According to MACE-MPA-0 (machine-learned potential), HfCrCN [P3m1] has a bulk modulus of 215 GPa.
At the MACE-MPA-0+D3(BJ) (machine-learned potential) level, ordered Zr0.5Ti2.5N2O3 [Cm] shows a bulk modulus of 163 GPa.
At the SevenNet-0 (machine-learned potential) level, ordered GeS0.5Se0.5Te [C2/m] (remark: doubtful: it relaxed to a cell whose proportions differ from the given one's by over 8%) shows a bulk modulus of 30 GPa.
According to MACE-MPA-0 (machine-learned potential), B2 TaMo has a bulk modulus of 271 GPa.
According to MACE-MPA-0 (machine-learned potential), MgGeAs2 [I-42d] (on the lattice of MgSiAs2) has a bulk modulus of 70 GPa.
At the PBE level, C40 chromium disilicide shows a bulk modulus of 196 GPa. Measurements on CrSi2 (P6422) find a bulk modulus of 172 GPa (single crystal).
At the vdW-DF-C09 level, ordered Sn0.5Ge0.5 [F-43m] (at p = 4 GPa) shows a bulk modulus of 69 GPa.
According to MACE-MPA-0+D3(BJ) (machine-learned potential), GaAl2BSb4 [Pm] has a bulk modulus of 68 GPa.
According to PBE, LiRhAl2 [Fm-3m] has a bulk modulus of 118 GPa.
At the PBEsol level, magnesium metasilicate [R3c] shows a bulk modulus of 231 GPa. Measurements on MgSiO3 (perovskite (orthorhombic), Pnma) find a bulk modulus of 246.4 GPa (298 K, adiabatic).
According to MACE-MPA-0 (machine-learned potential), ordered Mg0.5Zn0.5O [P-4m2] has a bulk modulus of 120 GPa.
According to PBE+D3(BJ), wurtzite InAs [P63mc] has a bulk modulus of 54 GPa. Measurements on InAs (F-43m) find a bulk modulus of 59.1 GPa (300 K, average of literature values).
At the MACE-MPA-0 (machine-learned potential) level, PtNiCu2 [R3m] shows a bulk modulus of 177 GPa.
According to GFN1-xTB (tight binding), diamond-cubic Ge [Fd-3m] has a bulk modulus of 70 GPa. In the lab, it shows a bulk modulus of 74 GPa (ultrasonic transit times to 6 GPa).
According to PET-OMat-S (machine-learned potential), WZrN2 [Pmma] has a bulk modulus of 284 GPa.
At the MACE-MPA-0 (machine-learned potential) level, TlPbI2Br [P4/mmm] shows a bulk modulus of 19 GPa.
At the MACE-MPA-0 (machine-learned potential) level, MgHfTa2O8 [P2] shows a bulk modulus of 158 GPa.
According to GFN1-xTB (tight binding), gallium mononitride [P63/mmc] has a bulk modulus of 90 GPa. Experimentally, GaN (P63mc) has a bulk modulus of 200 GPa (recommended rounded value).
At the PBE+D3(BJ) level, fcc elemental lithium shows a bulk modulus of 16 GPa. In experiments on Li (phase not stated), the bulk modulus is 12 GPa (195 K, cubic, from single-crystal elastic constants).
According to PBEsol, TlCl [Pm-3m] has a bulk modulus of 30 GPa. In the lab, it shows a bulk modulus of 23.63 GPa (CsCl type, single crystal, 298 K, adiabatic, ultrasonic pulse).
According to PBEsol+SOC, α-Mg3Bi2 [P-3m1] has a bulk modulus of 37 GPa. In experiments on Mg3Bi2 (P-3m1), the bulk modulus is 37 GPa (trigonal CaAl2Si2-type, 300 K, equation of state fit to powder XRD).
At the EAM (force field) level, PtAgCu2 [Pmm2] shows a bulk modulus of 121 GPa.
According to PBEsol, WRe3 [P4/mmm] has a bulk modulus of 369 GPa.
According to PBE, Ti3Pd [Pm-3m] has a bulk modulus of 131 GPa.